Calculated properties

Task: estimate the PBEsol result for Cu₃Ir (Pm3̄m).
Answer: density 13.12 g/cm³, mean distance to the nearest neighbour 2.578 Å, lattice constant a 3.646 Å, mean distance from Ir to its 12 nearest neighbours 2.578 Å and mean distance from Cu to its 12 nearest neighbours 2.578 Å

Task: estimate the LDA result for a sheet of 1T-SnSe2 (P-3m1) (2 layers).
Answer: cleavage energy 0.21 J/m2

Q: What does PBE+D3(BJ) give for a neutral native phosphorus interstitial in AlB₃P₄ (P4̄3m) (32-atom cell)?
A: The net spin moment of the cell is 1 μB and the largest spin moment on one atom is 0.245 μB.

Task: estimate the LDA result for LaNiZn(101̄0) (P6̄2m) (6.3 Å film) (remark: doubtful: it includes the strain energy of another functional's geometry).
Answer: surface energy 1.40 J/m2

Q: What does PBE+D3(BJ) give for AlNbN₂Br₂ (Pm)?
A: The calculated band gap is 1.04 eV.

Task: estimate the PBEsol result for a neutral vacant boron site in wurtzite BP (P6₃mc) (48-atom cell).
Answer: mean outward shift of the defect site's first shell of neighbours -0.048 Å and largest shift of a host atom 0.069 Å

Q: What does rev-vdW-DF2 give for a two-dimensional (2D) nanosheet of Sn₃V₂O₈ (C2) (1 layer)?
A: The ionization energy is 5.79 eV.

Q: What does PBE+D3(BJ) give for tetragonal GeO₂(100) (11.0 Å film)?
A: The calculated band gap is 1.62 eV.
As measured, bulk GeO2 (rutile, P42/mnm) has a band gap of 4.68 eV (10 K, optical absorption).